Computed values

Q: What does DFT (LDA) give for CdS (space group No. 194) (remark: doubtful: it includes the strain energy of another functional's geometry)?
A: The energy relative to wurtzite is 123.0 meV/atom.

Q: What does LAK give for TaN (space group No. 189)?
A: The DOS within ~0.2 eV of E_F is 0.074 states/eV per atom.

Q: What does DFT (PBE) give for La2RuGaO6 (space group No. 87)?
A: The calculated E_g is 0.00 eV.

Task: estimate the DFT (PBEsol) result for KNa2Cl3 (space group No. 71).
Answer: ΔH_f -1.88 eV atom⁻¹

Task: estimate the DFT (PBEsol) result for RuCo3Si4 (space group No. 146) (+1% biaxial strain in the (0001) plane).
Answer: total magnetic moment per atom 0.10 μB/atom

Q: What does PET-MAD-S 1.6 (machine-learned potential) give for HfWN (space group No. 8)?
A: The volume per atom is 13.4 Å^3/atom.

Task: estimate the hybrid DFT (HSE06) result for a sheet of BiScSTe2 (+2% biaxial strain in its plane).
Answer: calculated lowest direct bandgap 1.383 eV

Task: estimate the DFT (LDA) result for ZrS3 (space group No. 11) (-2% biaxial strain in the (001) plane).
Answer: volume per atom 19.0 Å^3/atom

Task: estimate the DFT (PBE) result for HfPtSi2 (space group No. 31) (+1.5% biaxial strain in the (100) plane).
Answer: volume per atom 15.9 Å^3/atom

Q: What does Vashishta (force field) give for zinc-blende InP (space group F-43m) (+1% uniaxial strain along [111]) (remark: without LO-TO splitting)?
A: The highest phonon wavenumber at q = 0 (without LO–TO splitting) is 318 1/cm.
Experiment gives unstrained InP (zinc blende (B3), F-43m) a highest zone-centre phonon of 306.9 cm⁻¹ (confocal micro-Raman).

Q: What does PET-MAD-S 1.6 (machine-learned potential) give for TaVS5 (space group Pm) (remark: without LO-TO splitting)?
A: The highest phonon wavenumber at q = 0 (without LO–TO splitting) is 410 1/cm.

Q: What does revPBE give for L12 Ni3Al?
A: The total magnetic moment per atom is 0.12 μB/atom.
In experiments on it, the saturation moment per atom is 0.0563 μB (magnetization measurement).

Q: What does DFT (PBE) give for Sc5AlN6 (space group No. 12) (+1% uniaxial strain along [100], other dimensions held) (remark: doubtful: the gap is so narrow that the bands may be inverted)?
A: The conduction-band effective mass is 0.26 m_0.

Q: What does DFT (PBEsol) give for Ge3SSe2 (space group No. 139)?
A: The volume per atom is 20.7 Å^3/atom.

Q: What does DFT (PBEsol) give for Zr5C2N3 (space group No. 166) (+2.4% biaxial strain in the (0001) plane)?
A: The DOS within ~0.2 eV of E_F is 0.249 states/eV per atom, the elastic strain energy is 21.76 meV/atom and the avg. in-plane stress (+ = tension) is 11.62 GPa.

Task: estimate the DFT (PBE) result for Lu2MoN2O2 (space group No. 187) (at 2.5 GPa).
Answer: DOS within ~0.2 eV of E_F 0.222 states/eV per atom and largest on-site spin moment 0.496 μ_B